First-principles data

compound & space group & system & observed & functional & theoretical band gap [eV] \\
\hline
potassium tetrafluoroaurate & No. 9 & - & - & DD-r2SCANH with spin-orbit coupling & 8.59 \\
thallium tricyanomethanide & No. 2 & - & - & DFT-r2SCAN & 3.15 \\
Hf₃Tl₂Se₄Br₆ & No. 147 & - & - & DFT-HSE06 & 1.21 \\
ZnSO4 & P-43n & - & - & DD-r2SCANH with spin-orbit coupling & 10.26 \\
SnRuW & No. 216 & - & - & DFT-HSE06 & 0.38 \\
ZnMg₂N₂ & No. 156 & - & - & DFT-HSE06 & 1.84 \\
LiBa2ReN4 & P21/m & - & - & DFT-HSE06 & 2.83 \\
B₂AsP & No. 33 & - & - & DFT-HSE06 & 1.82 \\
palladium dichloride & No. 12 & - & - & HSE06 with spin-orbit coupling & 2.23 \\
beryllium aluminum oxide & No. 164 & - & BeAl2O4 (chrysoberyl, Pnma): band gap = 9.0 eV (single crystal) & DFT-r2SCAN & 7.42 \\
four-layer hexagonal barium ruthenate & - & - & - & DFT-PBE & 0.00 \\
KAs₂Te & No. 11 & - & - & r2SCANh & 1.61 \\
Fe₂Si₃ & No. 123 & - & - & r2SCAN+rVV10 & 0.00 \\
LN & No. 63 & - & LiNbO3 (trigonal, R3c): band gap = 4.2 eV (single crystal) & DFT-HSE06 & 3.23 \\
InRhB₂O₆ & No. 148 & - & - & DFT-HSE06 & 4.11 \\
Sr2H3Cl & P-3m1 & - & - & r2SCANh & 3.09 \\
corderoite (Hg3S2Cl2) & I213 & - & band gap = 2.56 eV (indirect) & DFT-HSE06 & 3.14 \\
CuInTe2 & I-42d & - & band gap = 1.01 eV (chalcopyrite) & DFT-HSE06 & 1.04 \\
Cs3Sb2I9 & P-3m1 & - & band gap = 2.04 eV (2D layered, approximate) & DFT-HSE06 & 1.84 \\
SnCu₂Br₆ & No. 148 & - & - & vdW-DF3-opt2 & 0.00 \\
Al₅C₃N & No. 166 & spin-unpolarized & Al5C3N (alloy, P63/mmc): band gap = 2.2 eV & DFT-r2SCAN & 0.23 \\
V2IBr3 & Pc & - & - & DFT-r2SCAN & 1.74 \\
potassium acid sulfate & No. 19 & - & - & GW (G₀W₀@r2SCAN) & 9.48 \\
AcLi₆Sb₃ & No. 166 & start: r²SCAN & - & GW (G₀W₀@r2SCAN) & 0.97 \\